First-principles data

At the SevenNet-0 (machine-learned potential) level, ZrTiSi4 in Pmmn (under biaxial strain of +2% in the (010) plane) shows a volume of 16.0 Å³/atom. At the GGA-PBE level, defect chalcopyrite CdIn2Se4 shows a volume of 30.4 Å³/atom. At the SevenNet-l3i5 (machine-learned potential) level, Ga3AlN4 in Cm (under biaxial strain of -1% in the (010) plane) shows a volume of 11.3 Å³/atom. At the GGA-PBEsol level, RuCoSi4 in P4/mmm (12 GPa) shows a volume of 12.9 Å³/atom. At the SevenNet-l3i5 (machine-learned potential) level, V3Si in Fm-3m shows a volume of 13.0 Å³/atom. Measurements on V3Si (Pm-3n) find a volume of 13.24 Å³/atom (diffraction). According to PET-OMat-S (machine-learned potential), NdAuAl4Ge2 in R-3m has a volume of 20.7 Å³/atom. According to PBE+U, Sr2HoVO6 in Fm-3m has a volume of 13.7 Å³/atom. According to GGA-PBE, IrCu2 in P-3m1 has a volume of 13.1 Å³/atom. According to MACE-MPA-0 (machine-learned potential), Au3In5Sn3Sb in Amm2 (under biaxial strain of +1.5% in the (001) plane) has a volume of 27.4 Å³/atom. According to r²SCAN, Cd5SeTe4 in R3m has a volume of 33.9 Å³/atom. At the GGA-PBEsol level, KTiPCl in R3m shows a volume of 21.7 Å³/atom. According to PET-MAD-S 1.6 (machine-learned potential), Ge2N2O in Cmc21 has a volume of 13.7 Å³/atom. In the lab, Ge2N2O (Cmc21) shows a volume of 13.68 Å³/atom (diffraction). According to MEAM (force field), Co3Cu in P-3m1 (under biaxial strain of -1.5% in the (11-20) plane) has a volume of 11.1 Å³/atom. According to PET-OMat-S (machine-learned potential), CdZn3S4 in P3m1 has a volume of 21.6 Å³/atom. According to SevenNet-0 (machine-learned potential), MgSnZn2O4 in P-42m has a volume of 14.1 Å³/atom. At the SevenNet-0+D3(BJ) (machine-learned potential) level, Cd5S4Se in Imm2 shows a volume of 25.9 Å³/atom.